CoC4N6 (Pnnm) was studied in r²SCAN, where its lattice parameter a equals 6.739 Å, its lattice constant b equals 6.749 Å and its unit cell dimension c equals 7.082 Å. Experimentally, CoC4N6 (Pnnm) has a = 5.975, b = 7.043, c = 7.404 Å (123 K, diffraction, on the paper's own axes).
In substituting for Al (5-fold site) in CaPt4Al6 (P-6m2) (1 in 18) was studied in r²SCAN, where its lattice parameter a equals 7.280 Å, its unit cell dimension c equals 4.059 Å, its mean dopant-site bond length (CN = 5) equals 2.703 Å and its relative change in volume per atom equals 1.436 %.